First-principles data

CrO₃V (space group R3c) by r2SCAN+U (remark: the magnetic order is undecided) -> total magnetic moment per atom 0.0 μB/atom
1T-HfTe₂ (space group P-3m1) by r2SCAN+D4 -> modulus of elasticity in shear 19 GPa, Young's modulus E 44 GPa
Al₃CoO₆ (space group R-3) by DFT-r2SCAN -> computed energy gap 2.5 eV
AlN₄TaTi (space group I4/mmm) by DFT-r2SCAN -> D_calc 7.14 g/cm3, E_compound − E_competing phases 284 meV/atom, cohesive energy 6.29 eV atom⁻¹, DOS at the Fermi level 0.25 per eV per atom
La2BiS (space group P63/mmc), (10-13) surface by DFT-r2SCAN -> E_surf 0.8 J m-2
Fe₈Ge₂Si₉ (space group P4/mmm) by DFT-r2SCAN -> total magnetic moment per atom 0.0 μB/atom
InSb (space group Pnnm) by r2SCAN+rVV10 -> computed energy gap 0.0 eV; vs experiment: InSb (zincblende, F-43m): band gap = 0.17 eV (300 K)
PdTiO2 (space group Cmcm) by r2SCAN+U -> ΔHf -2.3 eV atom⁻¹
B₇Mg (space group Amm2) by DFT-r2SCAN -> computed energy gap 0.9 eV; vs experiment: B7Mg (Imma): band gap = 1.9 eV (single crystal, UV-vis spectroscopy)
Li8V5S14 (space group P21/m) by DFT-r2SCAN -> maximum local magnetic moment 1.11 μB, volume magnetization μ0M 0.13 T
PdSi3 (space group Cmc21) by DFT-r2SCAN -> D_calc 4.47 g/cm3, E_compound − E_competing phases 55 meV/atom, cohesive energy 4.73 eV atom⁻¹, DOS at the Fermi level 0.07 per eV per atom
FeNi2Ge2As (space group Pnma), (101) surface by DFT-r2SCAN -> E_vac − EF 4.8 eV
As₂Se₃Y₄ (space group C2) by r2SCAN+rVV10 -> V/N 27 Å³/atom
InLi₅O₄ (space group Pmmn) by AFQMC on cohesion (against r2SCAN) -> auxiliary-field quantum Monte Carlo correction to the cohesive energy 0.06 eV atom⁻¹
MnSi2B2O8 (space group P-3), double counting: following, bands: pbesol, kelvin: 600 by PBEsol+DMFT at 600 K, paramagnetic -> paramagnetic DFT+DMFT gap 6.8 eV, maximum persistent local moment μ_loc (one Cartesian component, paramagnetic DMFT) 4.90 μB, largest equal-time local moment ⟨m_z²⟩^(1/2) from dynamical mean-field theory (DMFT) 4.91 μB
Cu₂O₄Ru (space group Imma) by DFT-r2SCAN -> total magnetic moment per atom 0.3 μB/atom